Simulation summary

| crystal | symmetry | case | observed | functional | remark | result |
|---|---|---|---|---|---|---|
| monoclinic Mo2AsP2 | Cm, no. 8 | - | - | DFT (PBEsol) | - | formation energy -0.50 eV per atom |
| Sc2S2BrI | Pmm2 | Cl substituting for Br, 1 in 4 | - | DFT-LDA | - | calculated widest gap near the Fermi level 1.582 eV; calculated gap between filled and empty levels 1.582 eV |
| tetragonal AlGa6As5Sb2 | I-4m2, no. 119 | neutral As-on-Sb antisite (As_Sb), 28 atoms per supercell, pure elements as reference | - | optB88-vdW | doubtful: it includes the strain energy of another functional's geometry | formation energy -0.88 eV |
| SrMg2Sb2O8 | P-3 | - | - | PBEsol+D3 | doubtful: it includes the strain energy of another functional's geometry | formation energy -2.02 eV per atom |
| tetragonal MnScGe | P4/nmm, no. 129 | - | - | DFT (PBEsol) | - | density of states within about 0.2 eV of the Fermi level 0.673 states/eV per atom; spin polarisation near the Fermi level -17.97 %; shear modulus (Hill average) 65.57 GPa; Young's modulus (Hill average) 165.9 GPa; elastic constant C11 173.8 GPa; elastic constant C12 106.8 GPa |
| monoclinic TlNaK2I4 | P2/m, no. 10 | neutral O in an interstitial position (O_i), 32 atoms per supercell, pure elements as reference | - | DFT-LDA | doubtful: it includes the strain energy of another functional's geometry | formation energy -0.21 eV |
| InBiTe2 | R-3m | (11-20) surface, 4.5 Å film | - | DFT-LDA | - | electron affinity 4.15 eV |
| trigonal ZnHg5Te6 | P3m1, no. 156 | Cd-for-Hg substitution (Cd_Hg) (site 3 of 5), 1-in-15 replacement | - | r2SCAN meta-GGA | - | lattice constant a 4.590 Å; lattice constant c 22.57 Å; mean distance from the doped site to its 4 nearest neighbours 2.829 Å; change in volume per atom -0.029 % |
| trigonal Zn2YbAs2 | P-3m1, no. 164 | neutral Yb vacancy (V_Yb), 30 atoms per supercell, pure elements as reference | - | rSCAN | doubtful: it includes the strain energy of another functional's geometry | formation energy 4.65 eV |
| rhombohedral InYSe2 | R3m, no. 160 | (11-20) facet, 8.1 Å slab | - | HSE06 hybrid DFT | - | electron affinity 2.74 eV |
| tetragonal Au5Pd4 | I4/mmm, no. 139 | - | - | DFT-LDA | doubtful: it includes the strain energy of another functional's geometry | formation energy -0.04 eV per atom |
| rhombohedral CuPt2Co | R-3m, no. 166 | - | - | PET-OMat-S (machine-learned potential) | - | volume 13.8 Å³ per atom |
| trigonal Cu2NiCo | P3m1, no. 156 | (11-20) facet, 5.0 Å slab | - | r2SCAN meta-GGA | - | magnetic moment 0.66 μB per atom |
| In4GaP4As | Imm2 | (100) surface, 6.2 Å film | - | HSE06 hybrid DFT | - | electron affinity 4.47 eV |
| tetragonal Sr2RaF6 | I4/mmm, no. 139 | (100) facet, 4.2 Å slab | - | HSE06 hybrid DFT | - | ionization energy 8.21 eV |
| orthorhombic Pt5Mg2Sb | Pbam, no. 55 | neutral Pt vacancy (V_Pt) (site 2 of 3), cell size N_atoms = 32 | - | DFT (PBEsol) | - | density of states within about 0.4 eV of the Fermi level 0.360 states/eV per atom |
| trigonal ordered Sn0.0625Si0.9375 | P3m1, no. 156 | neutral Si vacancy (V_Si) (site 2 of 15), supercell size: 64 atoms, chemical potential limit: Sn-rich | - | HSE06 hybrid DFT | doubtful: it includes the strain energy of another functional's geometry | formation energy 1.17 eV |
| alpha-cristobalite SiO2 | P4_12_12, no. 92 | neutral Si vacancy (V_Si), cell size N_atoms = 24 | - | LAK | - | net spin moment of the cell 4 μB; largest spin moment on one atom 0.842 μB; median energy of the optical transitions 4.234 eV |
| orthorhombic CuAu | Pmma, no. 51 | Cd-for-Au substitution (Cd_Au), 1-in-16 replacement | - | AM05 | - | density of states within about 0.4 eV of the Fermi level 0.288 states/eV per atom |
| orthorhombic W3SeS | Cmcm, no. 63 | - | - | HISS | doubtful: it includes the strain energy of another functional's geometry | energy of mixing from W3S2 and W3Se2 in the I4/mmm structure 28.65 meV/atom |
| tetragonal CuZr4Mg | P4/mmm, no. 123 | Au-for-Mg substitution (Au_Mg), 1-in-4 replacement | - | HSE06 hybrid DFT | - | substitution energy -1.13 eV |
| Ru2IrCo2 | R3m | - | - | DFT (PBEsol) | - | lattice constant a 2.621 Å; lattice constant c 31.32 Å |
| Co2Pt | Pnma | neutral Co vacancy (site 2 of 2), 24-atom cell | - | r2SCAN+rVV10 | - | density of states within about 0.4 eV of the Fermi level 0.814 states/eV per atom; spin polarisation near the Fermi level -70.70 %; net spin moment of the cell 32.75 μB; largest spin moment on one atom 2.156 μB |
| tetragonal CuSrGe | I4_1md, no. 109 | (100) facet, 8.6 Å slab | - | HSE06 hybrid DFT | - | work function 3.13 eV |
| Sr2AuAg3Al4 | P-4m2 | neutral Al vacancy (site 2 of 3), 30-atom cell | - | r2SCAN+SOC | - | density of states within about 0.4 eV of the Fermi level 0.475 states/eV per atom |
| NbWCo10Pt2Al2 | Imm2 | - | - | DFT (PBEsol) | - | density of states within about 0.4 eV of the Fermi level 1.196 states/eV per atom; spin polarisation near the Fermi level -30.82 %; largest spin moment on one atom 0.940 μB; energy of mixing from NbCo5PtAl and WCo5PtAl in the Amm2 structure 0.459 meV/atom |
| In4Al4P7As | P2 | Sn substituting for P (site 3 of 5), 1 in 14 | - | r2SCAN+rVV10 | - | calculated gap between filled and empty levels 0.000 eV |
| CrB-type YSi | - | - | - | r2SCAN+D3(BJ)-ATM | - | volume 21.5 Å³ per atom |
| tetragonal Cu8Au | I4/mmm, no. 139 | (110) facet, 10.9 Å slab | - | r2SCAN+SOC | doubtful | density of states within about 0.2 eV of the Fermi level 0.340 states/eV per atom |
| hexagonal InAu2Sr | P6_3/mmc, no. 194 | neutral Au vacancy (V_Au), 32 atoms per supercell, pure elements as reference | - | r2SCAN meta-GGA | - | formation energy 0.80 eV |
| orthorhombic GaZn5Mn2 | Pbam, no. 55 | neutral H in an interstitial position (H_i), cell size N_atoms = 32 | - | DFT-LDA | - | density of states within about 0.4 eV of the Fermi level 0.472 states/eV per atom; spin polarisation near the Fermi level -6.44 %; net spin moment of the cell 19.18 μB; largest spin moment on one atom 2.561 μB |
| trigonal GeS | P3m1, no. 156 | free-standing 2D crystal, 1L nanosheet | GeS (Pnma): electron affinity = 4.11 eV (photoemission ionisation energy minus band gap) | rVV10 | doubtful | electron affinity 4.20 eV |